Calculated properties

Crystal & Space group & System & Method & Theoretical band gap [eV] & experimental value \\
\hline
fluorite-type plumbous fluoride & - & - & HSEsol & 5.6 & band gap 5.0 eV (cubic) \\
gallium monophosphide & - & -2.25% (001) biaxial strain, out-of-plane dimension fixed & PBE0@PBE & 2.7 & unstrained GaP (cubic, F-43m): band gap 2.26 eV (300 K) \\
zinc-blende InP & F-43m & - & HSE06@PBE & 1.3 & band gap 1.35 eV (300 K) \\
molybdenum & - & +3% [001]/[110] shear strain & DFT (PBEsol) & 0.0 & unstrained Mo (Im-3m): band gap 0 eV (a metal, no gap) \\
cadmium(II) telluride & - & - & GW (G0W0@PBEsol) & 1.4 & band gap 1.4 eV (zincblende) \\
rock-salt caesium chloride & - & - & HSE06@PBE & 6.3 & CsCl (CsCl type, Pm-3m): band gap 8.3 eV (mostly low-temperature values) \\
rock-salt magnesium selenide & - & uniaxial strain ε = -1.5% along [110] & HSE06@PBE & 2.6 & unstrained MgSe (zinc blende, F-43m): band gap 4.05 eV (300 K) \\
cubic antiperovskite Ca$_{3}$NSb & - & - & PBE0 & 1.8 & - \\